rock-salt NaCl / r2SCAN-L (remark: without LO-TO splitting) / highest optical phonon frequency at Γ 177 cm^-1 [lab value: NaCl (Fm-3m): highest zone-centre phonon = 164 cm⁻¹ (film, far-infrared transmission)]
tetragonal bismuthyl iodide / vdW-DF-cx (remark: without LO-TO splitting) / highest optical phonon frequency at Γ 430 cm^-1
Ta4AlC3 (space group #194) / r2SCAN+D3 (remark: without LO-TO splitting) / highest optical phonon frequency at Γ 688 cm^-1 [lab value: highest zone-centre phonon = 685 cm⁻¹ (α, highest Raman-active mode, E1g, Raman spectroscopy)]
spinel CdCr2O4 (space group Fd-3m) / rev-vdW-DF2 (remark: without LO-TO splitting) / highest optical phonon frequency at Γ 657 cm^-1 [lab value: highest zone-centre phonon = 647 cm⁻¹ (cubic spinel, single crystal, 290 K, Raman scattering)]
Cu3N (space group Pm-3m) / PET-MAD, harmonic, on a structure that the potential relaxed and DFT didn't (remark: without LO-TO splitting) / highest optical phonon frequency at Γ 681 cm^-1 [lab value: Cu3N (cubic anti-ReO3, Pm-3m): highest zone-centre phonon = 629.1 cm⁻¹ (film, FTIR reflectivity and transmissivity)]
silicon pyrophosphate (SiP2O7) (space group #205) / SCAN (remark: without LO-TO splitting) / highest optical phonon frequency at Γ 1366 cm^-1 [lab value: highest zone-centre phonon = 1234 cm⁻¹ (cubic, polycrystal, Ag mode, Raman spectroscopy)]
V2GeC (space group P63/mmc) / vdW-DF3-opt2 (remark: without LO-TO splitting) / highest optical phonon frequency at Γ 683 cm^-1
beta-silver(I) molybdate / revTPSS (remark: without LO-TO splitting) / highest optical phonon frequency at Γ 834 cm^-1 [lab value: highest zone-centre phonon = 873 cm⁻¹ (powder, micro-Raman)]
orthorhombic palladium diselenide / r²SCAN (remark: without LO-TO splitting) / highest optical phonon frequency at Γ 266 cm^-1 [lab value: highest zone-centre phonon = 271.5 cm⁻¹ (orthorhombic puckered pentagonal layered, 300 K, Raman)]
scheelite-type SrMoO4 (space group I41/a) / rVV10 (remark: without LO-TO splitting) / highest optical phonon frequency at Γ 854 cm^-1 [lab value: highest zone-centre phonon = 886 cm⁻¹ (powder, FT-Raman)]
erbium orthophosphate (ErPO4) (space group #141) / vdW-DF-cx (remark: without LO-TO splitting) / highest optical phonon frequency at Γ 1041 cm^-1 [lab value: highest zone-centre phonon = 1060 cm⁻¹ (single crystal, 295 K, polarised Raman scattering)]
perovskite potassium magnesium trifluoride (space group #221) / HSE06 (remark: without LO-TO splitting) / highest optical phonon frequency at Γ 443 cm^-1 [lab value: highest zone-centre phonon = 498 cm⁻¹ (cubic perovskite, highest of three infrared-active f1u modes, infrared absorption)]
tantalum(V) nitride (Ta3N5) (space group #63) / HSE06+D3 (remark: without LO-TO splitting) / highest optical phonon frequency at Γ 936 cm^-1 [lab value: Ta3N5 (orthorhombic Ta3N5, Cmcm): highest zone-centre phonon = 910 cm⁻¹ (film, 300 K, Raman spectroscopy)]
cubic perovskite rubidium cobalt fluoride / PBE+D3 (remark: without LO-TO splitting) / highest optical phonon frequency at Γ 350 cm^-1 [lab value: highest zone-centre phonon = 372.6 cm⁻¹ (infrared reflectivity fit)]
chalcopyrite ZGP (space group #122) / PET-OMAD, harmonic, on a structure that the potential relaxed and DFT didn't (remark: without LO-TO splitting) / highest optical phonon frequency at Γ 385 cm^-1 [lab value: highest zone-centre phonon = 399 cm⁻¹ (optical phonon spectroscopy)]
B1 silver monofluoride / r2SCAN0 (remark: without LO-TO splitting) / highest optical phonon frequency at Γ 187 cm^-1 [lab value: zone-centre TO phonon = 176 cm⁻¹ (low temperature)]
monoclinic GaTe (space group C2/m) / HSE06+D3 (remark: without LO-TO splitting) / highest optical phonon frequency at Γ 294 cm^-1 [lab value: highest zone-centre phonon = 284 cm⁻¹ (Raman scattering)]
rock-salt magnesium sulphide (space group #225) / PET-OMat, harmonic, on a structure that the potential relaxed and DFT didn't (remark: without LO-TO splitting) / highest optical phonon frequency at Γ 231 cm^-1 [lab value: highest zone-centre phonon = 240 cm⁻¹ (infrared spectroscopy)]
stannite CCoTS / rev-vdW-DF2 (remark: without LO-TO splitting) / highest optical phonon frequency at Γ 321 cm^-1
magnetite (ferrosoferric oxide) / AM05 (remark: without LO-TO splitting) / highest optical phonon frequency at Γ 616 cm^-1 [lab value: highest zone-centre phonon = 668 cm⁻¹ (inverse spinel, A1g Raman mode, Raman spectroscopy)]
zinc-blende cadmium telluride / r2SCAN+D4 (remark: without LO-TO splitting) / highest optical phonon frequency at Γ 139 cm^-1 [lab value: highest zone-centre phonon = 141 cm⁻¹ (Raman scattering)]
delafossite cuprous chromite / r2SCAN+U (remark: without LO-TO splitting) / highest optical phonon frequency at Γ 703 cm^-1 [lab value: highest zone-centre phonon = 703 cm⁻¹ (3-layer polytype, powder, Raman)]
wurtzite beryllia / PBE+D3 (remark: without LO-TO splitting) / highest optical phonon frequency at Γ 877 cm^-1 [lab value: highest zone-centre phonon = 1097 cm⁻¹ (bromellite, Raman)]
perovskite potassium copper trifluoride (space group #140) / rev-vdW-DF2 (remark: without LO-TO splitting) / highest optical phonon frequency at Γ 462 cm^-1
Li3NiCoMnO6 (space group #5) / LDA (remark: without LO-TO splitting) / highest optical phonon frequency at Γ 594 cm^-1
delafossite copper indium oxide / r2SCAN+rVV10 (remark: without LO-TO splitting) / highest optical phonon frequency at Γ 679 cm^-1 [lab value: highest zone-centre phonon = 678 cm⁻¹ (3-layer polytype, powder, Raman)]
anatase (titania) / optB86b-vdW (remark: without LO-TO splitting) / highest optical phonon frequency at Γ 612 cm^-1 [lab value: highest zone-centre phonon = 639 cm⁻¹ (anatase, powder, Raman)]
rock-salt strontium selenide / PBE+D3 (remark: without LO-TO splitting) / highest optical phonon frequency at Γ 138 cm^-1 [lab value: zone-centre TO phonon = 141 cm⁻¹]
brucite Mg(OH)2 (space group P-3m1) / rVV10 (remark: without LO-TO splitting) / highest optical phonon frequency at Γ 3650 cm^-1 [lab value: highest zone-centre phonon = 3698 cm⁻¹ (brucite, A2u O-H stretching mode, IR-active)]
orthorhombic antimony(III) selenide (space group #62) / LDA (remark: without LO-TO splitting) / highest optical phonon frequency at Γ 214 cm^-1 [lab value: highest zone-centre phonon = 213.3 cm⁻¹ (orthorhombic Pbnm, single crystal, Raman spectroscopy)]
Nb2CAs MAX phase / r2SCAN+D3 (remark: without LO-TO splitting) / highest optical phonon frequency at Γ 611 cm^-1
ytterbium monotelluride (YbTe) (space group #225) / rVV10 (remark: without LO-TO splitting) / highest optical phonon frequency at Γ 113 cm^-1 [lab value: zone-centre TO phonon = 98 cm⁻¹ (IR)]